| compound | space group | system | theory | remark | result | expt. |
|---|---|---|---|---|---|---|
| rhombohedral CdCN₂ | R3̄m | +0.8% (112̄0) biaxial strain | TM | - | volume 13 Å³/atom | unstrained CdCN2 (R-3m): volume = 13.10 Å³/atom (diffraction) |
| AgHSe | Aem2 | +3% biaxial strain in the (100) plane, other dimensions held | SCAN+rVV10 | - | E_strain 3.236 meV per atom; mean in-plane stress σ∥ (positive = tensile) 0.924 GPa | - |
| orthorhombic AgAsSe | Pnma | - | SOGGA | - | formation energy per atom 0.0 eV per atom | - |
| orthorhombic BiAuOS | Cmme | - | HSE06 | - | formation energy per atom -0.6 eV per atom | - |
| BaY2O4 | Fd-3m | - | PBEsol | - | K0 113 GPa | - |
| monoclinic TaAgO₃ | C2/m | -0.8% (010) biaxial strain | PBEsol | - | volume 14 Å³/atom | unstrained TaAgO3 (R3c): volume = 12.10 Å³/atom (diffraction) |
| HfMoGa | I4mm | - | HSE12s+SOC | - | volume 17 Å³/atom | - |
| tetragonal GaGe₂Sb | I4̄2d | at 4.5 GPa | MACE-MPA-0 (machine-learned potential) | - | volume 25 Å³/atom | - |
| rhombohedral SnAs₂Se₂Te₂ | R3m | - | LDA | - | volume 26 Å³/atom | - |
| monoclinic Ba₂GeS₂Se₂ | P2₁/m | - | r2SCAN | - | direction-averaged optical dielectric constant 4.925; orientationally averaged refractive index in the long-wavelength limit 2.219 | - |
| trigonal Hg₅MgSe₄Te₂ | P3m1 | - | PBEsol+D3 | - | volume 29 Å³/atom | - |
| Na3H2F | P-3m1 | - | vdW-DF-cx | - | volume 14 Å³/atom | - |
| Nb6Cr | C2/m | +0.5% uniaxial strain along [100] | optB86b-vdW | - | electronic density of states near the Fermi level (within about 0.2 eV) 1.286 states/eV per atom | - |
| B19 AuTi martensite | - | +1% (001) biaxial strain | PBEsol | - | total magnetic moment per atom 0.3 μ_B/atom | - |
| tetragonal BiYO₄ | I4₁/amd | - | HSE06 | - | theoretical Eg 2.5 eV | - |
| cubic AuGeSb | P2₁3 | - | optB88-vdW | doubtful | electronic density of states near the Fermi level (within about 0.4 eV) 0.401 states/eV per atom | - |